First-principles data

formula  space group  case  observed  theory  V/N [Å3/atom]
tetragonal calcium titanate perovskite  -  -1.2% biaxial strain in the (001) plane  unstrained CaTiO3 (I4/mcm): volume = 11.76 Å³/atom (298 K, diffraction)  r2SCAN meta-GGA  11
Ge1 Ta1  F-43m, #216  -  -  vdW-DF-cx  24
Ti2Si3C5  P3m1  +1.6% uniaxial strain along [1-100]  -  DFT (PBE)  12
Ge3 Si13  Cm, #8  -1% uniaxial strain along [100]  -  DFT (PBE)  21
WMo3SeTe7  P3m1  +3% uniaxial strain along [11-20]  -  rev-vdW-DF2  25
Zr6CN5  P-3m1  -  -  DFT (PBE)  12
Co3 Ir1  P-6m2, #187  +1% biaxial strain in the (0001) plane  -  PET-OMat-S (machine-learned potential)  12
Sc5Ge3  P63/mcm  -  -  PET-OMat-S (machine-learned potential)  20
Al3 O6 Sc1  Cm, #8  -  -  CHGNet 0.3.0 (machine-learned potential)  11
Ga4 S3 Se1  P3m1, #156  -  -  PET-MAD-S 1.6+D3(BJ) (machine-learned potential)  22
HZO  P-4m2, #115  +3.6% biaxial strain in the (001) plane  -  DFT (PBE)  12
Hf1 W1  Pm-3m, #221  +1.6% biaxial strain in the (110) plane  -  PET-OMAD-S (machine-learned potential)  18
Sn5S3Se7  P3m1  -  -  DFT-LDA  24
HfAgSi2  P4/nmm  -  -  DFT (PBEsol)  16
Co3 Ni1 Si8  Pmmm, #47  -  -  DFT (PBEsol)  13
CaCl2-type CaBr2  Pnnm  -  volume = 32.74 Å³/atom (diffraction)  vdW-DF-cx  32
In2 Se1 Te1  Cm, #8  -1.6% uniaxial strain along [100]  -  PBE+D3(BJ)  32
Mg3 O4 Zn1  Pm-3m, #221  +2.4% uniaxial strain along [111]  -  RPBE  10
Bi1 Li1 Mg1  P4/nmm, #129  -  -  r2SCAN meta-GGA  23
rutile SnO2  P42/mnm  -1.6% biaxial strain in the (001) plane  unstrained SnO2 (P42/mnm): volume = 11.91 Å³/atom (diffraction)  DFT-LDA  11
Li2MnF6  P-31c  +1.5% uniaxial strain along [0001]  unstrained Li2MnF6 (P-3m1): volume = 10.44 Å³/atom (diffraction)  DFT (PBE)  11
sodium hexafluoroscandate  P2_1/c, #14  -  volume = 13.20 Å³/atom (diffraction)  DFT (PBE)  14
Bi7Sb  R3m  -  -  DFT (PBE)  36
Ge1 Sc2 Se2 Te2  Imm2, #44  -  -  DFT (PBEsol)  25